DFT results

Ti4BN3 [R-3m] by r²SCAN → average volume per atom 9.9 Å³/atom
Mg4Al [Immm] by optPBE-vdW → average volume per atom 21.5 Å³/atom
Ir4Sb4Se3S [R3, No. 146] by SCAN+rVV10 → average volume per atom 19.2 Å³/atom
Ti2AlN [P63/mmc], -1% uniaxial strain along [1-100] by HISS → average volume per atom 12.7 Å³/atom
B1 AlN by PET-OMat-S (machine-learned potential) → average volume per atom 8.4 Å³/atom [observed: AlN (P63mc): volume 10.43 Å³/atom (diffraction)]
Mo2Pd5Ir [Amm2, No. 38] by SevenNet-0 (machine-learned potential) → average volume per atom 15.2 Å³/atom
Ge2N2O [Imm2, No. 44], +0.8% biaxial strain in the (001) plane by GGA-PBEsol → average volume per atom 14.0 Å³/atom [observed: unstrained Ge2N2O (Cmc21): volume 13.68 Å³/atom (diffraction)]
Li5Ag [P-62m, No. 189] by TPSS → average volume per atom 17.8 Å³/atom
Mo5W3 [P4/mmm, No. 123] by PET-OMAD-S (machine-learned potential) → average volume per atom 15.5 Å³/atom
IrRh3Cu [Cm, No. 8] by GGA-PBEsol → average volume per atom 13.2 Å³/atom
Mg2ZnIn [Cmmm] by GGA-PBEsol → average volume per atom 20.0 Å³/atom
Pb2CdSe2Te [Cm, No. 8] by MACE-MPA-0 (machine-learned potential) → average volume per atom 29.6 Å³/atom
SrZnNiSi2N [F222, No. 22] by PET-OMat-S (machine-learned potential) → average volume per atom 15.9 Å³/atom
Ru4Zn2SnGe [P4/mmm, No. 123] by SevenNet-l3i5 (machine-learned potential) → average volume per atom 14.5 Å³/atom
NbTi2Se6 [R-3, No. 148] by rVV10 → average volume per atom 22.6 Å³/atom
Bi2SeO6 [Ccce] by MACE-MPA-0 (machine-learned potential) → average volume per atom 14.4 Å³/atom
monoclinic Cu2GeS3 [Cc, No. 9], +0.8% uniaxial strain along [001] by r²SCAN → average volume per atom 18.3 Å³/atom
Co3RhSi8 [Pm-3m, No. 221] by MS-B86bl → average volume per atom 13.2 Å³/atom
In3GaAs2Sb2 [Cm, No. 8] by SG4 → average volume per atom 29.7 Å³/atom
Ge2Pb5C [Pmm2, No. 25] by HSE (remark: doubtful: it relaxed to a cell whose proportions differ from the given one's by over 8%) → average volume per atom 27.6 Å³/atom
BaCu4As2 [Cmmm], at 15 GPa by HSE → average volume per atom 15.9 Å³/atom [observed: BaCu4As2 (R-3m) at ambient pressure: volume 18.09 Å³/atom (diffraction)]
Pb4Se3Te [Cmmm] by r²SCAN → average volume per atom 30.8 Å³/atom
Rb2SrSnS4 [I-42m, No. 121] by PBEsol+D3 → average volume per atom 27.6 Å³/atom
tetragonal YOF by GGA-PBEsol → average volume per atom 13.1 Å³/atom [observed: YOF (R-3m): volume 13.10 Å³/atom (diffraction)]